DFT results

Within PBEsol+DMFT, Al₁₀MnRu₅ (I4mm) is found to have a calculated VBM–CBM gap of 0.00 eV.

Within HSE12s, a neutral In vacancy in BaAgInP2 (C2/m) (30-atom cell) is found to have a calculated largest Eg near the Fermi energy of 0.532 eV, a M_tot per cell of 1 Bohr magnetons and a largest local magnetic moment (spin contribution) of 0.160 Bohr magnetons.

Within DFT-PBEsol, a neutral vacant Sc site (VSc) (8-fold site) in GaPt₃Sc₄ (R3̄m) (periodic cell with 32 atoms) is found to have a density of electronic states g(E) within roughly 0.4 eV on either side of the Fermi level of 0.649 states/eV per atom.

Within DFT-HSE06, BaIr₂O₉Sr₃ (P3̄m1) is found to have a largest local magnetic moment (spin contribution) of 1.183 Bohr magnetons.

Bi substituting for Sb (BiSb) in AsB₅P₂Sb₂ (C2) (1 of 8 replaced) was studied in DFT-PBEsol (remark: doubtful: the cell isn't fully relaxed), where its substitution energy equals 1.02 eV.

the Cl₆PtTl₂ (111) surface (Fm3̄m) (22.4 Å thick film) was studied in HSE12s, where its EA equals 4.62 eV.

SnGeSi5C (I-4) was studied in DFT-HSE06, where its ΔHf equals 0.14 eV/atom.

Within PET-MAD-S 1.6 (machine-learned potential), a neutral vacant Ti site (VTi) in Pt₃Ti₂Zr₃ (P6₃/mcm) (32-atom supercell, elemental reference states) is found to have a formation enthalpy of 2.08 eV.

Within SG4, the Nb₃Ta₁₀ (010) surface (P1̄) (16.2 Å thick film) is found to have a work function φ of 3.82 eV.

Within r²SCAN+D4, O₃SSr (P2₁/m) (remark: doubtful: it includes the strain energy of another functional's geometry) is found to have a ΔHf of -2.46 eV/atom. In the lab, O3SSr (phase not stated) shows a formation enthalpy of -2.44 eV/atom (298 K).

A neutral vacant Mn site (VMn) in MnSb₂Yb (P4/nmm) (32-atom supercell, elemental reference states) was studied in DFT-PBEsol (remark: doubtful), where its formation enthalpy equals 0.11 eV.

Within DFT-PBEsol, a (101)-cut slab of Al₄Cr (~12 Å slab cut parallel to the {215} planes of the tetragonal parent structure) is found to have a calculated VBM–CBM gap of 0.00 eV.

Within vdW-DF3-opt1, Bi₄GeTe₇ (P3̄m1) is found to have a calculated largest Eg near the Fermi energy of 0.545 eV and a calculated E_gap (HOMO-LUMO) of 0.545 eV. Experiment gives it a band gap of 0.21 eV (electrical resistivity).

Neutral Si on the Sn site (SiSn) (next to 1 C) in C₃Ge₃Si₄Sn₂ (Pm) (periodic cell with 24 atoms) was studied in DFT-r2SCAN, where its density of electronic states g(E) within roughly 0.4 eV on either side of the Fermi level equals 0.203 states/eV per atom.

the As₂O₂Sr₂Zn₃ (100) surface (I4/mmm) (4.1 Å thick film) was studied in DFT-r2SCAN, where its EA equals 2.46 eV.

the ordered LaIn₀.₅Ga₀.₅ (110) surface (P4/mmm) (5.4 Å thick film) was studied in HISS+SOC (remark: doubtful: it includes the strain energy of another functional's geometry), where its surface energy per unit area equals 0.84 J/m2.

Within optB86b-vdW, a neutral vacant Cs site (VCs) in Cl₅Cs₂Ni (I4mm) (periodic cell with 32 atoms) is found to have a M_tot per cell of 3.001 Bohr magnetons and a largest local magnetic moment (spin contribution) of 0.553 Bohr magnetons.

1T-PdSe₂ was studied in LDA+SOC, where its calculated VBM–CBM gap equals 0.00 eV. As measured, PdSe2 (distorted pyrite-type orthorhombic, Pbca) has a band gap of 0.4 eV.

A freestanding sheet of GeNbTe₄ (Cmc2₁) (1 ML) was studied in HSE06+D3(BJ), where its work function φ equals 4.49 eV.

LiO (P6̄m2) was studied in r²SCAN+D4, where its calculated VBM–CBM gap equals 2.35 eV. As measured, LiO (P63/mmc) has an optical gap of 3.0 eV (powder, 295 K, UV/Vis diffuse reflectance).

Na₂NiO₄Pb (P2/m) was studied in mTASK, where its calculated largest Eg near the Fermi energy equals 2.619 eV and its calculated E_gap (HOMO-LUMO) equals 1.625 eV.

The (11-20) surface of Co3Cu5 (R-3m) (3.7 Å film) was studied in DFT-PBEsol, where its calculated VBM–CBM gap equals 0.00 eV.

the IrPZr₂ (001) surface (P2₁/m) (21.2 Å thick film) was studied in DFT-PBEsol, where its calculated VBM–CBM gap equals 0.00 eV.

the CaIrP (100) surface (I4₁md) (8.3 Å thick film) was studied in vdW-DF2, where its density of electronic states g(E) within roughly 0.2 eV on either side of the Fermi level equals 0.466 states/eV per atom.

Within DFT (LDA), the Co₃Ni₂Si₅ (110) surface (P4/mmm) (5.9 Å thick film) is found to have a density of electronic states g(E) within roughly 0.2 eV on either side of the Fermi level of 0.478 states/eV per atom.

Within DFT (LDA), BiO₄Ti (Cmcm) (remark: doubtful: it includes the strain energy of another functional's geometry) is found to have a ΔHf of -2.29 eV/atom.

Li substituting for Cu (LiCu) in B11 CuTi (Li doping level: 5%) was studied in HSEsol, where its density of electronic states g(E) within roughly 0.4 eV on either side of the Fermi level equals 0.428 states/eV per atom.

Cl₂Cs₂F₂Pb (I4/mmm) was studied in DFT-r2SCAN, where its average volume per atom equals 29.8 Å³ per atom.

Within vdW-DF2, the (110) surface of CaPtAs (Pmc21) (3.9 Å film) is found to have an ionization potential (IP) of 2.66 eV.

Bi substituting for Sb (BiSb) in Mg₂NiRhSb₂ (C2/c) (1 of 8 replaced) was studied in DFT-r2SCAN, where its unit-cell parameter a equals 8.572 angstrom, its unit-cell parameter b equals 12.44 angstrom, its lattice constant c equals 6.019 angstrom, its mean distance between the dopant and its 10 nearest neighbours equals 2.960 angstrom and its atomic volume change ΔΩ/Ω0 equals 0.837 %.

Within DFT-PBEsol, a neutral vacant Co site (VCo) in CoZnZr₂ (P4/mmm) (32-atom supercell, elemental reference states) is found to have a formation enthalpy of 1.39 eV.

Cr substituting for Ga (CrGa) in chalcopyrite CuGaTe₂ (1 of 10 replaced) was studied in HSEsol (remark: doubtful: the k-mesh, or the interpolation on it, may be too coarse), where its calculated largest Eg near the Fermi energy equals 0.733 eV. In the lab, undoped CuGaTe2 (chalcopyrite, I-42d) shows a band gap of 1.24 eV (direct).